Calculations on orthorhombic C3Hf2Ti (001) in Immm, no. 71 (19.1 Å thin film) with DFT (PBEsol) yield a work function φ of 3.5 eV. With DFT (r2SCAN), we obtain for zinc-blende FeN (110) (10.3 Å thin film) (remark: doubtful: this method may have relaxed the cell to another structure than the given one) a work function φ of 4.9 eV. Calculations on cubic Cu (111) in Fm-3m, no. 225 (8.3 Å thin film) with DFT (PBE) yield a work function φ of 4.8 eV. Experiment gives the (111) surface of Cu (Fm-3m) a work function of 4.9 eV (fcc, (111) face, STM local work function spectroscopy). With DFT (PBE), we obtain for tetragonal Hf4SiZn (100) in I422, no. 97 (13.2 Å thin film) a work function φ of 3.1 eV. With DFT (r2SCAN), we obtain for a (100) thin film of Si2TaTi (film thickness ~10 Å, plane indexed on the ordered lattice) a work function φ of 4.0 eV. Calculations on rock-salt EuO (110) (8.8 Å thin film) with DFT (r2SCAN) yield a work function φ of 2.5 eV. As measured, EuO (Fm-3m) has a work function of 2 eV. With DFT (PBEsol), we obtain for CsCl-type AlIr (110) (6.3 Å thin film) a work function φ of 5.1 eV. Calculations on a (001) thin film of FeSb2 (~8 Å thick, outermost Fe replaced by Cr) with AM05 yield a work function φ of 3.9 eV. With TPSS, we obtain for a neutral missing indium atom in a sheet of GaInSe2 (cell size N_atoms = 32) (remark: doubtful) a work function φ of 5.9 eV. With vdW-DF-cx, we obtain for Sn substituting for Bi in a sheet of BiSbS3 (1 in 4) a work function φ of 5.5 eV. Calculations on a (110) thin film of Mo2W (~9 Å thick, outermost Mo replaced by Re) with r2SCAN+SOC yield a work function φ of 5.0 eV. Calculations on a (10-10) thin film of AuCuSn2 (~7 Å thick, outermost Sn replaced by Ge) with DFT (r2SCAN) yield a work function φ of 4.5 eV. With RPBE, we obtain for the (110) surface of MnAu2Al in Fm-3m (4.5 Å film) a work function φ of 4.4 eV. With DFT (r2SCAN), we obtain for the (100) surface of TiWGe2Si2 in C2 (8.3 Å film) a work function φ of 4.5 eV. With DFT (PBE), we obtain for half-Heusler AuSnY (110) (7.0 Å thin film) a work function φ of 4.1 eV. With DFT (PBE), we obtain for WC-type NV (11-20) (5.4 Å thin film) a work function φ of 4.1 eV. As measured, NV (Fm-3m) has a work function of 3.56 eV. With PW91, we obtain for hexagonal CdPb (11-20) in P-6m2, no. 187 (5.1 Å thin film) a work function φ of 3.6 eV. Calculations on the (100) surface of NbCoNiSi2 in I-4m2 (3.6 Å film) with DFT (PBEsol) yield a work function φ of 4.6 eV. Calculations on the (001) surface of beta-SbO2 in C2/c (14.3 Å film) with DFT (PBEsol) yield a work function φ of 6.4 eV. Calculations on orthorhombic Se2Ti9 (010) in Pbam, no. 55 (7.7 Å thin film) with DFT (LDA) yield a work function φ of 3.6 eV. With DFT (LDA), we obtain for orthorhombic MoTi (010) in Cmmm, no. 65 (9.2 Å thin film) a work function φ of 4.9 eV. With DFT (PBE), we obtain for orthorhombic AlSi2Y2 (100) in Immm, no. 71 (8.1 Å thin film) a work function φ of 3.6 eV. Calculations on tetragonal CoNiSi4 (101) in P4/mmm, no. 123 (12.3 Å thin film) with DFT (LDA) yield a work function φ of 5.0 eV. With DFT (PBE), we obtain for the (11-20) surface of TiNbAlC in P-3m1 (6.1 Å film) a work function φ of 3.3 eV.